DFT results

In2B2AsBi3 (C2); r²SCAN+SOC; volume 26.1 Å³/atom
orthorhombic NaBF4, at 1.5 GPa; r²SCAN+D4; volume 11.0 Å³/atom; vs measured: NaBF4 (Cmcm) at ambient pressure: volume = 12.11 Å³/atom (diffraction)